Formula & Symmetry & System & Functional & Result & experiment \\
\hline
FeCr(BO$_3$)$_2$ & R$\bar{3}$ & - & r²SCAN+U & volume 8.8 A^3/atom & - \\
half-Heusler HfPtPb & - & - & r²SCAN with spin-orbit coupling & r²SCAN valence-band split-off gap Δ$_{so}$ 0.557 eV; spin splitting at the top of the valence band with the r2SCAN meta-GGA 17 meV; CB-edge spin splitting Δ$_c$ from r2SCAN 48 meV; Rashba coupling strength α$_R$ at the bottom of the conduction band in r2SCAN 0.56 eV Å; fraction of the CBM spin texture along a single axis (r2SCAN) 50 % & - \\
lead(II) iodide (PbI$_2$) & C2 & - & PBE & volume 49.0 A^3/atom & PbI2 (R-3m): volume 41.84 Å³/atom (diffraction) \\
HfNi$_3$Au$_2$ & R3m & - & r2SCAN & density ρ 14.61 g/cm3; E$_{hull}$ (compound itself excluded from the hull) 14 meV/atom; atomization energy per atom 4.86 eV atom⁻¹; D(E$_F$) 0.52 per eV per atom & - \\
NbTc & Pm$\bar{3}$m & (1 1 1) surface plane & r2SCAN & specific surface energy 3.20 J/m2 & - \\
cesium chromium triiodide (CsCrI$_3$) & C2/c & - & r²SCAN+rVV10 & volume 38.8 A^3/atom & - \\
Fe$_2$Ir & I4/mmm & - & r2SCAN & total magnetic moment per atom 2.31 μ_B/atom & - \\
La2TmMg & P4/mmm & - & PBE & modulus of elasticity in shear 18 GPa; Young's modulus 45 GPa & - \\
BiCuF$_6$ & P$\bar{1}$ & - & r2SCAN & density ρ 6.48 g/cm3; atomization energy per atom 3.52 eV atom⁻¹ & - \\
Ta$_2$VC$_2$ & Cmcm & - & r2SCAN & total magnetic moment per atom 0.00 μ_B/atom & - \\
Na$_2$AgCu$_3$O$_6$ & C2/m & - & r²SCAN+rVV10 & bulk modulus K 75 GPa & - \\
Cs2CuF4 & Cmce & - & PBE & largest atom-resolved magnetic moment 0.69 Bohr magnetons; volume magnetization μ$_{0M}$ 0.08 T; FM stabilisation energy against the most favourable competing order 0.0 meV per magnetic atom & - \\